Computed values

MgWO4 in C2/m
functional: DFT-r2SCAN
volume: 13.4 Å³/atom
experimental value: MgWO4 (P2/c): volume = 10.98 Å³/atom (diffraction)